crystal & symmetry & case & theory & remark & result & measured \\
\hline
Na$_{2}$Li$_{3}$F$_{5}$ & No. 139 & +3% biaxial strain in the (001) plane & HSE06 & - & calculated band gap 8.85 eV & - \\
NaYIr$_{5}$Cu$_{5}$ & No. 35 & on the lattice of NaYIr5Au5 & vdW-DF-cx & - & density of states within about 0.4 eV of the Fermi level 0.770 states/eV per atom & - \\
Sr$_{2}$ZrSnO$_{6}$ & No. 12 & - & LDA & - & mean electron mass 0.49 m_e & - \\
YGaO3 & C2/m & - & SevenNet-l3i5 (machine-learned potential) & - & shear modulus (Hill average) 51.36 GPa; Young's modulus (Hill average) 135.9 GPa & - \\
WMoSe$_{2}$Te$_{2}$ & No. 8 & +2.4% uniaxial strain along [010] & rev-vdW-DF2 & - & hole mass (harmonic mean over directions) 1.297 m_e; energy relative to the unstrained cell 5.379 meV/atom; uniaxial stress, positive in tension 3.082 GPa & - \\
cubic SrZrO$_{3}$ & - & at 1.5 GPa & PBE & - & calculated band gap 3.40 eV & - \\
InGaScAlO6 & Cm & +1.5% biaxial strain in the (001) plane & PBE & - & lattice constant a 13.19 Å; lattice constant b 3.248 Å; lattice constant c 5.961 Å; density 4.691 g/cm³; mean distance to the nearest neighbour 1.888 Å; shortest distance from Sc to its first shell of neighbours 2.052 Å & - \\
MoCSi & I4mm & - & PET-OMat-S (machine-learned potential) & without LO-TO splitting & top optical phonon 435 cm-1 & - \\
CuBr & - & two-dimensional structure, on the lattice of CuI & PBEsol & - & ionization energy 5.25 eV & - \\
TaWO$_{4}$ & No. 65 & - & PBEsol & - & volume 11.4 Å³/atom & - \\
beta′-AgZn & No. 221 & - & PBEsol & - & volume 15.2 Å³/atom & volume 15.72 Å³/atom (diffraction) \\
Mg$_{4}$SnSiO$_{8}$ & No. 216 & - & LDA & - & lowest optical phonon at the zone centre (negative if imaginary) 161.7 cm⁻¹ & - \\
Al3AsSb2 & P3m1 & +4.5% shear strain between [0001] and [1-100] & PBE & - & calculated band gap 0.34 eV & - \\
Fe$_{2}$ZrO$_{4}$ & No. 227 & on the lattice of Fe2TiO4 & PBE & - & net moment 1.14 μB/atom & - \\
Pb$_{2}$STe & No. 123 & - & PBE & doubtful: it includes the strain energy of another functional's geometry & energy of formation -0.38 eV/atom & - \\
W$_{4}$MoN$_{5}$ & No. 8 & - & PW91 & - & density of states within about 0.2 eV of the Fermi level 0.533 states/eV per atom & - \\
WAsI & P-6m2 & at 4 GPa & PBE+D3(BJ) & - & lattice constant a 3.304 Å; lattice constant c 12.54 Å; density 10.80 g/cm³; mean distance to the nearest neighbour 2.656 Å; shortest distance from I to its first shell of neighbours 2.775 Å; longest distance from I to its first shell of neighbours 2.775 Å & - \\
Sr$_{2}$LaFeO$_{6}$ & No. 148 & - & PBEsol+U & - & net moment 0.30 μB/atom & - \\
ideal beta-cristobalite SiO$_{2}$ & - & at 4.5 GPa & PET-OMat-S (machine-learned potential) & - & volume 16.8 Å³/atom & SiO2 (Fd-3m) at ambient pressure: volume 15.04 Å³/atom (diffraction) \\
Hf3Nb2O10 & I4/mmm & +2.4% biaxial strain in the (001) plane & r2SCAN & - & calculated band gap 0.00 eV & - \\
hexagonal WO3 & P6/mmm & - & MACE-MPA-0 (machine-learned potential) & - & bulk modulus 163 GPa & WO3 (P21/c): bulk modulus 27 GPa \\
MoSeS & No. 12 & - & r2SCAN+rVV10 & - & hole mass (harmonic mean over directions) 0.829 m_e & - \\
Fe$_{2}$Co$_{3}$Ni$_{3}$ & No. 166 & - & EAM (force field) & - & shear modulus (Hill average) 36.92 GPa; Young's modulus (Hill average) 102.5 GPa; elastic constant C11 267.6 GPa; elastic constant C12 112.9 GPa; elastic constant C13 75.38 GPa; elastic constant C33 308.0 GPa & - \\
CoNi$_{4}$Si$_{10}$ & No. 87 & +1% biaxial strain in the (001) plane & MACE-MPA-0 (machine-learned potential) & - & volume 13.4 Å³/atom & - \\
NaCl-type LuSe & - & - & BLYP & - & calculated band gap 0.00 eV & - \\
NaScF$_{4}$ & No. 166 & - & PBE & - & static permittivity 18.1 & - \\
Ge$_{3}$Si$_{3}$N$_{8}$ & No. 174 & - & PBE0@PBE & - & calculated band gap 5.51 eV & - \\
In$_{3}$AlSb$_{4}$ & No. 6 & - & LAK & - & calculated band gap 0.27 eV & - \\
Fe$_{4}$SnSi$_{3}$ & No. 146 & +0.5% uniaxial strain along [0001] & SevenNet-0 (machine-learned potential) & - & energy relative to the unstrained cell 0.135 meV/atom; uniaxial stress, positive in tension 0.690 GPa & - \\
zinc-blende GaP & F-43m & - & r2SCAN+D3(BJ) & - & volume 20.3 Å³/atom & volume 20.24 Å³/atom (diffraction) \\
10H-ZnS & No. 186 & at 1.5 GPa & PBEsol+D3(BJ) & - & hole mass (harmonic mean over directions) 0.403 m_e & ZnS (phase not stated) at ambient pressure: hole mass 0.58 m_e \\
GeSi2N4 & P21/m & +2% uniaxial strain along [010] & GFN1-xTB (tight binding) & - & hole mass (harmonic mean over directions) 2.085 m_e; energy relative to the unstrained cell 4.291 meV/atom; uniaxial stress, positive in tension 5.785 GPa & - \\